Computed values

| compound | space group | theory | result | experiment |
|---|---|---|---|---|
| Co$_3$Ni$_4$Ge$_4$ | P3m1, No. 156 | PET-OMat-S (machine-learned potential) | C$_{44}$ 37.37 GPa; Poisson's ratio from the Hill-averaged bulk and shear moduli 0.364; aggregate compressional wave velocity V$_P$ 5.208 km/s; aggregate shear-wave velocity V$_S$ 2.408 km/s; Debye temperature (elastic) 349.2 K | - |
| wurtzite InN | P63mc | LDA | C$_{44}$ 46.80 GPa; Poisson's ratio from the Hill-averaged bulk and shear moduli 0.326; empirical-model Hv 7.980 GPa; aggregate compressional wave velocity V$_P$ 5.433 km/s; aggregate shear-wave velocity V$_S$ 2.758 km/s; Debye temperature (elastic) 369.9 K | Vickers hardness = 11.2 GPa, Debye temperature = 660 K (298 K); InN (P63mc): C44 = 55 GPa (film, grazing-incidence inelastic x-ray scattering) |
| Hg$_3$SeTe$_2$ | P3m1, No. 156 | PET-OMAD-S (machine-learned potential) | C$_{44}$ 10.13 GPa; Poisson's ratio from the Hill-averaged bulk and shear moduli 0.373; aggregate compressional wave velocity V$_P$ 2.719 km/s; aggregate shear-wave velocity V$_S$ 1.223 km/s; Debye temperature (elastic) 128.4 K | - |
| CdAlInTe$_4$ | I$\bar{4}$, No. 82 | PET-MAD-S 1.6 (machine-learned potential) | C$_{44}$ 22.41 GPa | - |
| face-centered cubic Rh | - | LAK | C$_{44}$ 180.8 GPa | C44 = 184 GPa (single crystal) |
| WS$_3$ | Pm$\bar{3}$m, No. 221 | GGA-PBEsol | C$_{44}$ 23.44 GPa; Poisson's ratio from the Hill-averaged bulk and shear moduli 0.315; aggregate compressional wave velocity V$_P$ 5.924 km/s; aggregate shear-wave velocity V$_S$ 3.078 km/s; Debye temperature (elastic) 351.1 K | - |
| WSiC$_2$ | P3m1, No. 156 | PET-OMat-S (machine-learned potential) | C$_{44}$ 40.42 GPa; Poisson's ratio from the Hill-averaged bulk and shear moduli 0.346; aggregate compressional wave velocity V$_P$ 6.242 km/s; aggregate shear-wave velocity V$_S$ 3.030 km/s; Debye temperature (elastic) 447.0 K | - |
| InYAl$_2$N$_4$ | P$\bar{4}$2m, No. 111 | PET-OMat-S (machine-learned potential) | C$_{44}$ 64.10 GPa; Poisson's ratio from the Hill-averaged bulk and shear moduli 0.322; aggregate compressional wave velocity V$_P$ 6.834 km/s; aggregate shear-wave velocity V$_S$ 3.504 km/s; Debye temperature (elastic) 488.9 K | - |
| CoPtFe | P3m1, No. 156 | EAM (force field) | C$_{44}$ 43.95 GPa; Poisson's ratio from the Hill-averaged bulk and shear moduli 0.375; aggregate compressional wave velocity V$_P$ 4.158 km/s; aggregate shear-wave velocity V$_S$ 1.862 km/s; Debye temperature (elastic) 270.9 K | - |
| CoPt$_2$Cu | I$\bar{4}$m2, No. 119 | EAM (force field) | C$_{44}$ 88.02 GPa; Poisson's ratio from the Hill-averaged bulk and shear moduli 0.378 | - |
| Si$_3$Ge | P$\bar{4}$m2, No. 115 | GFN1-xTB (tight binding) | C$_{44}$ 51.81 GPa; Poisson's ratio from the Hill-averaged bulk and shear moduli 0.276; empirical-model Hv 6.432 GPa; aggregate compressional wave velocity V$_P$ 6.906 km/s; aggregate shear-wave velocity V$_S$ 3.841 km/s; Debye temperature (elastic) 450.7 K | - |
| Mo$_4$Se$_5$Te$_3$ | P3m1, No. 156 | PET-OMat-S+D3(BJ) (machine-learned potential) | C$_{44}$ 20.65 GPa; Poisson's ratio from the Hill-averaged bulk and shear moduli 0.218 | - |
| cubic KPbCl$_3$ | - | LAK | C$_{44}$ 2.69 GPa; Poisson's ratio from the Hill-averaged bulk and shear moduli 0.353; aggregate compressional wave velocity V$_P$ 3.294 km/s; aggregate shear-wave velocity V$_S$ 1.568 km/s; Debye temperature (elastic) 157.7 K | - |
| Ba$_2$FeNbO$_6$ | P4/mmm, No. 123 | CHGNet 0.3.0 (machine-learned potential) | C$_{44}$ 57.85 GPa; Poisson's ratio from the Hill-averaged bulk and shear moduli 0.293; aggregate compressional wave velocity V$_P$ 5.880 km/s; aggregate shear-wave velocity V$_S$ 3.183 km/s; Debye temperature (elastic) 438.6 K | - |
| Be3ZnS2Te2 | R3m | MACE-MPA-0 (machine-learned potential) | C$_{44}$ 31.40 GPa | - |
| Nb$_6$AlSiC$_4$ | P$\bar{6}$m2, No. 187 | MACE-MPA-0 (machine-learned potential) | C$_{44}$ 131.2 GPa; Poisson's ratio from the Hill-averaged bulk and shear moduli 0.291; aggregate compressional wave velocity V$_P$ 7.280 km/s; aggregate shear-wave velocity V$_S$ 3.954 km/s; Debye temperature (elastic) 553.4 K | - |
| CoAl$_5$ | R$\bar{3}$c, No. 167 | EAM (force field) | C$_{44}$ 31.42 GPa | - |
| ScIn2AlN4 | P-42m | MACE-MPA-0+D3(BJ) (machine-learned potential) | C$_{44}$ 69.88 GPa; Poisson's ratio from the Hill-averaged bulk and shear moduli 0.336; aggregate compressional wave velocity V$_P$ 6.107 km/s; aggregate shear-wave velocity V$_S$ 3.036 km/s; Debye temperature (elastic) 422.6 K | - |
| Al$_4$AsP$_3$ | P$\bar{4}$3m, No. 215 | LDA | C$_{44}$ 59.41 GPa; Poisson's ratio from the Hill-averaged bulk and shear moduli 0.276; empirical-model Hv 6.893 GPa; aggregate compressional wave velocity V$_P$ 7.289 km/s; aggregate shear-wave velocity V$_S$ 4.057 km/s; Debye temperature (elastic) 490.3 K | - |
| rutile TiO$_2$ | - | PET-MAD-S 1.6 (machine-learned potential) | C$_{44}$ 122.2 GPa; Poisson's ratio from the Hill-averaged bulk and shear moduli 0.270 | C44 = 124 GPa, Poisson's ratio = 0.28 (296 K, purity 99.6%, sample density 4.01 g/cm3) |
| FeNi$_2$ | I4/mmm, No. 139 | EAM (force field) | C$_{44}$ 116.6 GPa; Poisson's ratio from the Hill-averaged bulk and shear moduli 0.315; aggregate compressional wave velocity V$_P$ 5.279 km/s; aggregate shear-wave velocity V$_S$ 2.746 km/s; Debye temperature (elastic) 409.6 K | - |
| InAlSb$_2$ | P3m1, No. 156 | PET-OMat-S (machine-learned potential) | C$_{44}$ 18.48 GPa | - |
| CdMn$_2$SnO$_6$ | R3, No. 146 | MACE-MPA-0 (machine-learned potential) | C$_{44}$ 47.97 GPa; Poisson's ratio from the Hill-averaged bulk and shear moduli 0.365; aggregate compressional wave velocity V$_P$ 6.049 km/s; aggregate shear-wave velocity V$_S$ 2.788 km/s; Debye temperature (elastic) 408.2 K | - |
| CuAuZn2Ge2 | R3m | PET-OMat-S (machine-learned potential) | C$_{44}$ 18.46 GPa; Poisson's ratio from the Hill-averaged bulk and shear moduli 0.411; aggregate compressional wave velocity V$_P$ 3.577 km/s; aggregate shear-wave velocity V$_S$ 1.388 km/s; Debye temperature (elastic) 179.3 K | - |
| SnSi$_4$Ge$_5$ | I$\bar{4}$, No. 82 | PET-MAD-S 1.6 (machine-learned potential) | C$_{44}$ 52.62 GPa; Poisson's ratio from the Hill-averaged bulk and shear moduli 0.253; empirical-model Hv 6.437 GPa; aggregate compressional wave velocity V$_P$ 5.438 km/s; aggregate shear-wave velocity V$_S$ 3.128 km/s; Debye temperature (elastic) 365.6 K | - |
| LaFe3Si2 | P6/mmm | SevenNet-l3i5 (machine-learned potential) | C$_{44}$ 60.21 GPa; Poisson's ratio from the Hill-averaged bulk and shear moduli 0.351; aggregate compressional wave velocity V$_P$ 5.362 km/s; aggregate shear-wave velocity V$_S$ 2.569 km/s; Debye temperature (elastic) 351.1 K | - |
| CuZn$_2$O$_3$ | P3m1, No. 156 | SevenNet-0 (machine-learned potential) | C$_{44}$ 25.48 GPa | - |
| MoNi$_2$Cu | P$\bar{6}$m2, No. 187 | PET-OMat-S (machine-learned potential) | C$_{44}$ 69.65 GPa; Poisson's ratio from the Hill-averaged bulk and shear moduli 0.382; aggregate compressional wave velocity V$_P$ 5.127 km/s; aggregate shear-wave velocity V$_S$ 2.238 km/s; Debye temperature (elastic) 324.7 K | - |
| In2GaP3 | P3m1 | PET-MAD-S 1.6 (machine-learned potential) | C$_{44}$ 31.85 GPa; Poisson's ratio from the Hill-averaged bulk and shear moduli 0.278; empirical-model Hv 5.366 GPa; aggregate compressional wave velocity V$_P$ 5.042 km/s; aggregate shear-wave velocity V$_S$ 2.796 km/s; Debye temperature (elastic) 322.0 K | - |
| AgCuAl | P3m1 | PET-OMat-S (machine-learned potential) | C$_{44}$ 32.94 GPa; Poisson's ratio from the Hill-averaged bulk and shear moduli 0.364; aggregate compressional wave velocity V$_P$ 4.551 km/s; aggregate shear-wave velocity V$_S$ 2.104 km/s; Debye temperature (elastic) 285.3 K | - |
| InGa3Se3S | P3m1 | SevenNet-l3i5+D3(BJ) (machine-learned potential) | C$_{44}$ 7.24 GPa | - |
| V5HfCN5 | P3m1 | PET-OMAD-S (machine-learned potential) | C$_{44}$ 179.9 GPa | - |